PET-OMAD-S (machine-learned potential) run on B2NP (P3m1) finished: stiffness matrix element C44 = 160.3 GPa, isotropic Poisson ratio (VRH) = 0.197, Vickers hardness predicted by an empirical model = 24.77 GPa, polycrystalline longitudinal elastic wave velocity v_l = 11.68 km/s, transverse elastic wave velocity in the polycrystal = 7.175 km/s, Θ_D (elastic) = 1147 K
optB86b-vdW run on aluminum antimonide (AlSb) (remark: without LO-TO splitting) finished: maximum zone-center phonon frequency (no LO-TO splitting) = 309 cm-1; vs experimental value: highest zone-centre phonon 319 cm⁻¹ (infrared reststrahlen reflectivity)
GGA-PBEsol run on ZnO (F-43m) finished: transverse elastic wave velocity in the polycrystal = 2.633 km/s, Θ_D (elastic) = 388.0 K; vs experimental value: ZnO (P63mc): Debye temperature 440 K (calorimetric, adiabatic calorimetry below 20 K); ZnO (wurtzite, P63mc): transverse speed of sound 2945 m/s
PET-OMAD-S (machine-learned potential) run on Ga2BAs2Sb (I-4m2, no. 119) finished: Hill shear modulus = 38.74 GPa, Hill-averaged Young's modulus = 99.03 GPa, stiffness matrix element C11 = 121.5 GPa, stiffness matrix element C12 = 45.88 GPa, stiffness matrix element C13 = 52.44 GPa, stiffness matrix element C33 = 125.2 GPa